{"compound": "MgTiO3", "space_group": "C2/m", "system": "+1.5% biaxial strain in the (001) plane", "method": "PBEsol", "a-axis length [Å]": 11.33, "b [Å]": 2.981, "c-axis lattice parameter [Å]": 6.505, "mass per unit volume [g cm⁻³]": 3.767, "nearest-neighbor distance averaged over all atoms [Å]": 1.901, "shortest O–neighbor distance in the first coordination shell [Å]": 1.757, "lab value": "unstrained MgTiO3 (geikielite, R-3): density 4.05 g/cm³ (natural mineral, specific gravity)"}
{"compound": "GeSi3O8", "space_group": "Cmmm, no. 65", "system": "biaxially strained by +1% in the (001) plane", "method": "PBEsol", "a-axis length [Å]": 6.049, "b [Å]": 6.093, "c-axis lattice parameter [Å]": 5.445, "mass per unit volume [g cm⁻³]": 4.715, "nearest-neighbor distance averaged over all atoms [Å]": 1.781, "shortest Ge–neighbor distance in the first coordination shell [Å]": 1.858}
{"compound": "indium gallium aluminum phosphide In2Ga2AlP5", "space_group": "Cm, no. 8", "method": "PBEsol", "a-axis length [Å]": 13.18, "b [Å]": 3.964, "c-axis lattice parameter [Å]": 9.727, "mass per unit volume [g cm⁻³]": 4.135, "nearest-neighbor distance averaged over all atoms [Å]": 2.390, "lattice parameter β (conventional cell) [degrees]": 119.5}
{"compound": "Sc2Al3B3N8", "space_group": "Pm", "method": "PBEsol", "a-axis length [Å]": 5.448, "b [Å]": 2.989, "c-axis lattice parameter [Å]": 9.262, "mass per unit volume [g cm⁻³]": 3.472, "nearest-neighbor distance averaged over all atoms [Å]": 1.718, "lattice parameter β (conventional cell) [degrees]": 90.26}
{"compound": "indium gallium aluminum nitride In2Ga3Al3N8", "space_group": "Pm, no. 6", "method": "PBEsol", "a-axis length [Å]": 7.697, "b [Å]": 3.230, "c-axis lattice parameter [Å]": 7.722, "mass per unit volume [g cm⁻³]": 5.474, "nearest-neighbor distance averaged over all atoms [Å]": 1.936, "lattice parameter β (conventional cell) [degrees]": 93.34}
{"compound": "palladium nickel germanide PdNiGe2", "space_group": "Pmn2_1, no. 31", "system": "+2.4% [010] uniaxial strain", "method": "PBEsol", "a-axis length [Å]": 3.459, "b [Å]": 5.669, "c-axis lattice parameter [Å]": 5.961, "mass per unit volume [g cm⁻³]": 8.818, "nearest-neighbor distance averaged over all atoms [Å]": 2.408, "shortest Ge–neighbor distance in the first coordination shell [Å]": 2.407}
{"compound": "gallium aluminum arsenide Ga4AlAs5", "space_group": "Cm, no. 8", "method": "PBE", "a-axis length [Å]": 13.51, "b [Å]": 4.079, "c-axis lattice parameter [Å]": 9.975, "mass per unit volume [g cm⁻³]": 4.726, "nearest-neighbor distance averaged over all atoms [Å]": 2.491, "lattice parameter β (conventional cell) [degrees]": 119.6}
{"compound": "cobalt hafnium silicide Co4Hf4Si7", "space_group": "I4/mmm, no. 139", "method": "PBE", "a-axis length [Å]": 12.86, "c-axis lattice parameter [Å]": 5.043, "mass per unit volume [g cm⁻³]": 9.135, "nearest-neighbor distance averaged over all atoms [Å]": 2.469, "shortest Si–neighbor distance in the first coordination shell [Å]": 2.358, "longest Si bond length in the first coordination shell [Å]": 2.819, "lab value": "a = 12.73, c = 5.02 Å (Co4Zr4Ge7 type)"}
{"compound": "alpha-GeTe", "space_group": "R3m", "system": "+0.8% biaxial strain in the (0001) plane", "method": "PBEsol", "a-axis length [Å]": 4.196, "c-axis lattice parameter [Å]": 10.41, "mass per unit volume [g cm⁻³]": 6.284, "nearest-neighbor distance averaged over all atoms [Å]": 2.840, "shortest Ge–neighbor distance in the first coordination shell [Å]": 2.840, "longest Ge bond length in the first coordination shell [Å]": 3.133, "lab value": "unstrained GeTe (R3m): density 6.14 g/cm³; unstrained GeTe (rhombohedral, R3m): a = 4.164, c = 10.69 Å (298 K, hexagonal axes)"}
{"compound": "calcium cobalt vanadium oxide Ca2CoV2O8", "space_group": "Cmce, no. 64", "method": "PBE+U", "a-axis length [Å]": 6.599, "b [Å]": 12.49, "c-axis lattice parameter [Å]": 8.533}
{"compound": "titanium silicide TiSi", "space_group": "Cmmm, no. 65", "system": "biaxially strained by -0.5% in the (010) plane", "method": "PBEsol", "a-axis length [Å]": 3.608, "b [Å]": 4.143, "c-axis lattice parameter [Å]": 3.775, "mass per unit volume [g cm⁻³]": 4.471, "nearest-neighbor distance averaged over all atoms [Å]": 2.611, "shortest Si–neighbor distance in the first coordination shell [Å]": 2.611, "lab value": "unstrained TiSi (Pnma): density 4.32 g/cm³ (X-ray)"}
{"compound": "WMoN2", "space_group": "Pmm2", "system": "-0.75% uniaxial strain along [100]", "method": "r2SCAN", "a-axis length [Å]": 2.839, "b [Å]": 2.878, "c-axis lattice parameter [Å]": 4.973, "mass per unit volume [g cm⁻³]": 12.58, "nearest-neighbor distance averaged over all atoms [Å]": 2.170, "shortest Mo–neighbor distance in the first coordination shell [Å]": 2.179}
{"compound": "CeMo2CSi2", "space_group": "P4/mmm, no. 123", "system": "biaxially strained by +0.5% in the (110) plane", "method": "PBEsol", "a-axis length [Å]": 4.184, "c-axis lattice parameter [Å]": 5.324, "mass per unit volume [g cm⁻³]": 7.130, "nearest-neighbor distance averaged over all atoms [Å]": 2.272, "shortest Mo–neighbor distance in the first coordination shell [Å]": 2.092, "longest Mo bond length in the first coordination shell [Å]": 2.092, "lab value": "unstrained CeMo2CSi2 (tetragonal CeCr2Si2C-type, P4/mmm): a = 4.213, c = 5.376 Å"}
{"compound": "calcium lanthanum titanium oxide CaLaTi2O6", "space_group": "Fm-3m, no. 225", "system": "under 3 GPa", "method": "PBE", "a-axis length [Å]": 7.808, "mass per unit volume [g cm⁻³]": 5.172, "nearest-neighbor distance averaged over all atoms [Å]": 2.114, "shortest O–neighbor distance in the first coordination shell [Å]": 1.952, "longest O bond length in the first coordination shell [Å]": 1.952, "change in cell volume [%]": -1.593}
{"compound": "rhenium telluride ReTe2", "space_group": "R3m, no. 160", "method": "rev-vdW-DF2", "a-axis length [Å]": 3.699, "c-axis lattice parameter [Å]": 19.75, "mass per unit volume [g cm⁻³]": 9.397, "nearest-neighbor distance averaged over all atoms [Å]": 2.702, "shortest Re–neighbor distance in the first coordination shell [Å]": 2.702, "longest Re bond length in the first coordination shell [Å]": 2.703, "lab value": "ReTe2 (orthorhombic, Pbca): density 9.712 g/cm³ (X-ray density)"}
{"compound": "SnGe2Se2Te", "space_group": "Immm", "method": "PBEsol", "a-axis length [Å]": 4.085, "b [Å]": 5.871, "c-axis lattice parameter [Å]": 12.31, "mass per unit volume [g cm⁻³]": 6.181, "nearest-neighbor distance averaged over all atoms [Å]": 2.825}
{"compound": "BeCo", "space_group": "Pm-3m", "method": "PBE", "a-axis length [Å]": 2.592, "mass per unit volume [g cm⁻³]": 6.482, "nearest-neighbor distance averaged over all atoms [Å]": 2.244, "lab value": "a = 2.62 Å (cP2), density 6.307 g/cm³ (X-ray density)"}
{"compound": "Ni2CuAl3 intermetallic", "space_group": "Pm, no. 6", "system": "biaxially strained by +1.5% in the (100) plane", "method": "PBEsol", "a-axis length [Å]": 4.338, "b [Å]": 2.831, "c-axis lattice parameter [Å]": 6.248, "mass per unit volume [g cm⁻³]": 5.684, "nearest-neighbor distance averaged over all atoms [Å]": 2.456, "shortest Cu–neighbor distance in the first coordination shell [Å]": 2.504}
{"compound": "Pt3TeSe5", "space_group": "P31m, no. 157", "system": "-3% [11-20] uniaxial strain", "method": "rev-vdW-DF2", "a-axis length [Å]": 6.644, "c-axis lattice parameter [Å]": 5.126, "mass per unit volume [g cm⁻³]": 9.587, "nearest-neighbor distance averaged over all atoms [Å]": 2.542, "shortest Se–neighbor distance in the first coordination shell [Å]": 2.522, "longest Se bond length in the first coordination shell [Å]": 2.564}
{"compound": "CaAl2Si2-type BaCd2As2", "method": "PBE", "a-axis length [Å]": 4.595, "c-axis lattice parameter [Å]": 7.779, "mass per unit volume [g cm⁻³]": 5.977, "nearest-neighbor distance averaged over all atoms [Å]": 2.894, "lab value": "a = 4.513, c = 7.674 Å"}
{"compound": "Mg17La2 intermetallic", "space_group": "P6_3/mmc, no. 194", "method": "PBE", "a-axis length [Å]": 10.36, "c-axis lattice parameter [Å]": 10.15, "mass per unit volume [g cm⁻³]": 2.434, "nearest-neighbor distance averaged over all atoms [Å]": 3.053, "shortest La–neighbor distance in the first coordination shell [Å]": 3.556, "longest La bond length in the first coordination shell [Å]": 4.009, "lab value": "a = 10.359, c = 10.24 Å (Th2Ni17 type)"}
{"compound": "Sn3GeSi2N8", "space_group": "C2", "system": "+1.6% uniaxial strain along [010]", "method": "PBE", "a-axis length [Å]": 9.800, "b [Å]": 7.314, "c-axis lattice parameter [Å]": 6.834, "mass per unit volume [g cm⁻³]": 5.567, "nearest-neighbor distance averaged over all atoms [Å]": 1.824, "shortest Ge–neighbor distance in the first coordination shell [Å]": 1.911}
{"compound": "SiC", "space_group": "Pm, no. 6", "method": "PBE", "a-axis length [Å]": 4.808, "b [Å]": 2.699, "c-axis lattice parameter [Å]": 6.908, "mass per unit volume [g cm⁻³]": 3.153, "nearest-neighbor distance averaged over all atoms [Å]": 1.751, "lattice parameter β (conventional cell) [degrees]": 109.5, "lab value": "SiC (phase not stated): density 3200 kg/m³ (filament)"}
{"compound": "sodium yttrium manganese fluoride Na2YMnF7", "space_group": "Imma, no. 74", "method": "PBE+U", "a-axis length [Å]": 7.865, "b [Å]": 11.07, "c-axis lattice parameter [Å]": 7.881}